We ran r²SCAN on NaAgHgSiTe4 (I-4) and found that its lowest optical phonon frequency at Γ (imaginary shown as negative) is 11.83 1/cm. We ran PET-OMat-S (machine-learned potential) on TlInCd2F4Cl2 (I4mm) (at 2 GPa) and found that its average volume per atom is 21 Å3/atom. When Y2OS2 (Cmc21) is calculated with rVV10, the average volume per atom is 20 Å3/atom. Measurements on Y2OS2 (P21/c) find a volume of 19.20 Å³/atom (293 K, diffraction). We ran r2SCAN+SOC on Y3Zn2Ga (P-3m1) and found that its average volume per atom is 23 Å3/atom. We ran AM05 on HfTaWMo (Cmm2) and found that its formation energy from the elements is 0.0 eV per atom. When HfZrPtSe6 (P3m1) (+3.38% shear, axes [11-20] and [1-100]) is calculated with HSEsol, the theoretical minimum direct band gap is 1.237 eV. When ErFe2Si2 (I4/mmm) (+2% biaxial strain in (001), no Poisson relaxation) is calculated with PBEsol+DMFT, the highest long-lived on-site d-electron moment in the paramagnetic (PM) phase is 0.382 μB, the largest instantaneous d-shell moment m_inst is 1.724 μB and the quasiparticle mass renormalization is 1.436. We ran r²SCAN on Sr2OS (R-3m) (in the unit cell of Ba2OS) (remark: doubtful: two programs disagree under PBEsol) and found that its lowest optical phonon frequency at Γ (imaginary shown as negative) is -55.12 1/cm. We ran r2SCAN+rVV10 on LuClI2 (P21/m) and found that its CBM effective mass is 0.84 m_e. When Fe2CuAl3 (P4/mmm) is calculated with BEEF-vdW, the mean density of states in a window of roughly ±0.4 eV centred on EF is 0.881 states/eV per atom and the largest local magnetic moment (spin contribution) is 0.000 μB. When CsRbSe (P42/mmc) is calculated with GGA-PBEsol, the lowest optical phonon frequency at Γ (imaginary shown as negative) is 39.62 1/cm, the ⟨ε∞⟩ is 3.552 and the static refractive index n(0) averaged over directions is 1.885. When AgCuZnSiSe4 (I-4) is calculated with r²SCAN (remark: without LO-TO splitting), the highest phonon wavenumber at q = 0 (without LO–TO splitting) is 399 1/cm.